First-principles data

r2SCANh run on AgZnInSe3 (Cm) finished: theoretical direct gap Eg^dir = 0.97 eV, calculated density = 5.57 g/cm3, decomposition energy ΔEd (compound minus competing phases) = 19 meV atom⁻¹
r²SCAN run on tetragonal Be15Ge16SbP32 (#81) finished: volume per atom = 17.9 Å3/atom
HSE run on La3Ga5SnO14 (P321) finished: theoretical energy band gap = 5.20 eV; vs experimental value: band gap 4.6 eV (UV-vis absorption edge)
HSE run on orthorhombic K2ZnSiO4 (#29) finished: theoretical direct gap Eg^dir = 5.42 eV, calculated density = 3.36 g/cm3, decomposition energy ΔEd (compound minus competing phases) = -26 meV atom⁻¹
r²SCAN run on hexagonal AlZr4N3 (#194), H at an interstitial site finished: H–host binding energy for a single guest atom = 0.00 eV, volume occupied by a single inserted H atom = 1.7 Å³, H-induced change in net cell magnetic moment (one atom added) = 0.00 μB
r²SCAN run on rhombohedral Ti13Co8Al9 (#160) finished: volume per atom = 14.1 Å3/atom
r2SCAN+rVV10 run on tetragonal Ni2Te (#129) finished: volume per atom = 14.5 Å3/atom
r2SCAN+rVV10 run on clinobarylite (BaBe2Si2O7) finished: magnetic moment = 0.00 Bohr magnetons per atom
r²SCAN run on orthorhombic Mg2Rh3In (#65) finished: calculated density = 8.52 g/cm3, decomposition energy ΔEd (compound minus competing phases) = 9 meV atom⁻¹, E_coh = 4.24 eV atom⁻¹, total density of states (TDOS) at EF = 0.38 per eV per atom
an optimally tuned hybrid with spin-orbit coupling run on trigonal SrCu2GeS4 (#154) finished: theoretical energy band gap = 2.80 eV; vs experimental value: SrCu2GeS4 (trigonal): band gap 2.8 eV
HSE run on tetragonal Ag2MgSnTe4 (#82) finished: theoretical energy band gap = 1.09 eV
r²SCAN run on triclinic Zn3In2O6 (#1) finished: magnetic moment = 0.00 Bohr magnetons per atom
r2SCAN+D4 run on hcp thulium, ISPIN = 1 finished: formation enthalpy = 0.02 eV atom⁻¹
G0W0 from r2SCAN, with the vacuum from r2SCAN run on K2NiF4-type Ba2ZrO4 (001) finished: electron affinity χ of the lowest-energy surface from G_0W_0 = -0.10 eV, G0W0 ionization potential of the most stable surface = 5.09 eV
r²SCAN run on orthorhombic SrLu2O4 (strontium lutetium oxide) (#62), (001) slab finished: E_vac − E_VBM = 5.05 eV
r2SCANh run on triclinic Mg8Cd15SiS24 (#1) finished: magnetic moment = 0.00 Bohr magnetons per atom
r2SCAN+rVV10 run on monoclinic MoSbOF9 (#14) finished: volume per atom = 14.1 Å3/atom; vs experimental value: volume 15.52 Å³/atom (diffraction)
r²SCAN run on Ba3MgTa2O9 (P-3m1), (01-11) surface, on: cation (remark: with the H2O split) finished: E_ads (H2O, metal/metalloid ion site) = -1.77 eV, adsorption energy difference (CO minus H2O) at a metal or metalloid cation site = 1.13 eV
r²SCAN run on tetragonal Gd2Pt2Cd (#127) (remark: the magnetic order is undecided) finished: magnetic moment = 0.00 Bohr magnetons per atom
r²SCAN run on cubic Sr4MnTi3O12 (#229) finished: formation enthalpy = -3.25 eV atom⁻¹
r2SCAN+rVV10, against HSE06's band edges run on monoclinic PbPtBr6 (#15), Na incorporated on the Pb sublattice finished: acceptor ionization energy = 0.77 eV, distance of the deepest charge transition level from the closer band edge = 0.77 eV
r²SCAN run on monoclinic Pb5Zr4TiO15 (PZT 80/20) (#8), (11-1) slab finished: surface formation energy = 1.02 J m-2
GGA-PBEsol run on orthorhombic Nb4AlC2 (#63), dilute-limit N incorporation finished: enthalpy of solution of N substituting for C = -2.47 eV, solution energy of N on the C site at saturation = 0.35 eV, relaxation volume of N on the C site = -1.2 Å³
r²SCAN run on rhombohedral Ba3P2O6 (#166) finished: calculated density = 5.01 g/cm3, E_coh = 5.52 eV atom⁻¹
r2SCAN+rVV10 run on Heusler ScAg2In finished: formation enthalpy = -0.35 eV atom⁻¹
r²SCAN run on Ruddlesden–Popper Sr3Ti2O7 finished: elongation of the equilibrium crystal shape = 1, Wulff shape flatness = 1.33, surface area fraction of the dominant form on the equilibrium crystal shape = 40 %, mean surface energy of the equilibrium morphology = 0.97 J m-2, formation energy of a 5 nm nanoparticle = -3.288 eV atom⁻¹, Wulff shape sphericity Ψ = 0.88
r2SCAN+rVV10 run on SrPtIn (Pnma) finished: elongation of the equilibrium crystal shape = 1.03, Wulff shape flatness = 1.1, surface area fraction of the dominant form on the equilibrium crystal shape = 33 %, mean surface energy of the equilibrium morphology = 0.94 J m-2, formation energy of a 5 nm nanoparticle = -0.686 eV atom⁻¹, Wulff shape sphericity Ψ = 0.95
the study of a defect (r2SCAN, against HSE06's band edges) run on ZnGaAlO4 (Imma), N on O's site finished: ΔEf of the defect at midgap under optimal growth conditions for its formation = 2.58 eV
HSE run on monoclinic Rb2Ge2O5 (#15) finished: theoretical energy band gap = 5.02 eV
r²SCAN run on rhombohedral Li2Cu3Zn (02-21) (#166) finished: surface formation energy = 1.21 J m-2
r²SCAN run on tetragonal Ba2InO3Br (#129) finished: magnetic moment = 0.00 Bohr magnetons per atom
r²SCAN run on orthorhombic LaZn3In (110) (#67) finished: ΔE_ads of undissociated NH3 at the r²SCAN level = -0.88 eV